Simulation summary

| crystal | symmetry | case | functional | result | lab value |
|---|---|---|---|---|---|
| CuBS2 | P21 | - | HSE06 | theoretical VBM–CBM gap 2.22 eV | CuBS2 (I-42d): band gap = 3.61 eV (powder, UV-Vis diffuse reflectance) |
| LaNbO4 | I4_1/amd | on the lattice of LuNbO4 | DD-r²SCANH | theoretical smallest direct gap 6.988 eV | LaNbO4 (C2/c): optical gap = 4.35 eV (from a fit that allows for excitons, at an unstated temperature, by diffuse reflectance, on a powder) |